1. Ta3Nb4N7 (C2/m), at 1.5 GPa: DFT (PBE) calculated band-gap energy 0.00 eV
2. Sn4SSe2Te (No. 6): MS2 calculated band-gap energy 0.49 eV
3. Co2OTe (No. 11): PBE+U calculated band-gap energy 0.00 eV
4. PbTiO2Se (No. 123), keeping the PbTiO2S lattice: HSE06 hybrid DFT calculated band-gap energy 0.30 eV
5. zinc-blende ZnSe: GW (G0W0 from PBE) calculated band-gap energy 2.40 eV; vs experiment: band gap = 2.8 eV (cubic)
6. copper indium diselenide (No. 115), biaxial ε∥ = +1%, (001) plane: HSE06 hybrid DFT (remark: doubtful: the pseudopotential, basis or grid may have caused an error) calculated band-gap energy 0.00 eV; vs experiment: CuInSe2 (phase not stated): band gap = 1.04 eV (direct, p-type)
7. GaBP2 (No. 115), keeping the InBP2 lattice: HSE06 hybrid DFT calculated band-gap energy 0.93 eV
8. InGaAlP3 (No. 44), biaxial ε∥ = +1.5%, (001) plane: PBE0@PBE calculated band-gap energy 2.68 eV
9. ordered MnSe0.25Te0.75 (No. 99), (001) biaxial strain, ε∥ = +1%, ε⊥ = 0: DFT-LDA calculated band-gap energy 0.29 eV
10. MgCdTe2 (I-42d): DFT (PBE) calculated band-gap energy 1.45 eV
11. TlGaSSe (No. 187), under uniaxial strain of +3% in the [11-20] direction, other dimensions fixed: rVV10 calculated band-gap energy 0.00 eV
12. ordered Ga0.5Al0.5N (No. 156): PW91 calculated band-gap energy 2.69 eV
13. Sn4S5Se3 (R3m), -2.25% uniaxial strain along [1-100]: HSE06@PBE calculated band-gap energy 1.19 eV; vs experiment: unstrained SnS1.25Se0.75 (alloy, P-3m1): optical gap = 1.71 eV (300 K, piezoreflectance)
14. ordered SnSe1.25S0.75 (No. 8), ε_[100] = -0.5%, uniaxial: PBE+D3(BJ) calculated band-gap energy 0.42 eV
15. Si3GeSn2 (No. 44): PW91+SOC calculated band-gap energy 0.00 eV
16. NiGa2Se4 (No. 121), biaxial ε∥ = +0.5%, (001) plane: DFT (PBE) calculated band-gap energy 0.00 eV
17. potassium aluminum tetrafluoride (No. 119): GW (G0W0 from PBE) calculated band-gap energy 10.73 eV
18. SnO (Cmc21), at 0.5 GPa: PBE+D3(BJ) calculated band-gap energy 1.12 eV; vs experiment: SnO (P4/nmm) at ambient pressure: band gap = 0.7 eV
19. BaHgO2 (No. 166): HSE06@PBE calculated band-gap energy 4.05 eV
20. calcium selenide (No. 225): DFT (PBEsol) calculated band-gap energy 1.91 eV; vs experiment: band gap = 3.85 eV (NaCl type, single crystal, 2 K, indirect, X conduction band to Γ valence band)
21. MgCdZn2O4 (No. 38): DFT (PBE) calculated band-gap energy 0.74 eV
22. AgInSn2 (No. 187), ε_[11-20] = -2%, uniaxial: DFT (PBEsol) calculated band-gap energy 0.00 eV
23. In2GaAlP2As2 (No. 6): HSE06@PBE calculated band-gap energy 1.13 eV
24. In2PAs (P-4m2): PBE+D3 (remark: doubtful: so small a gap may close between the k-points) calculated band-gap energy 0.06 eV
25. ordered Ga0.5In0.5As (No. 12): r2SCAN meta-GGA calculated band-gap energy 0.00 eV; vs experiment: Ga0.5In0.5As (alloy, F-43m): band gap = 0.72 eV (polycrystal, 300 K, direct, n = 5e16 to 2.5e18 cm-3, photoconductivity)
26. lithium calcium hexafluoroaluminate (No. 149): RPBE calculated band-gap energy 7.92 eV; vs experiment: LiCaAlF6 (P-31c): band gap = 12.65 eV (single crystal, synchrotron VUV reflection and luminescence excitation spectra)
27. PbGeSSe (Pmc21): PBE0@PBE calculated band-gap energy 1.79 eV
28. SnGeSi (No. 25), ε_[001] = +0.75%, uniaxial: RPBE calculated band-gap energy 0.00 eV
29. FePtNi4 (P3m1), +0.5% biaxial strain in the (0001) plane: DFT (PBE) calculated band-gap energy 0.00 eV
30. corderoite (Hg3S2Cl2) (No. 199), at p = 4 GPa: r2SCAN meta-GGA calculated band-gap energy 2.46 eV; vs experiment: Hg3S2Cl2 (I213) at ambient pressure: band gap = 2.56 eV (indirect)
31. TbLaTe6, sheet: DFT (PBEsol) calculated band-gap energy 0.00 eV
32. luzonite-type In0.25Ga0.75As: DFT (PBE) calculated band-gap energy 0.00 eV; vs experiment: In0.25Ga0.75As (alloy, F-43m): band gap = 1.18 eV (film, strained on GaAs, optical measurement)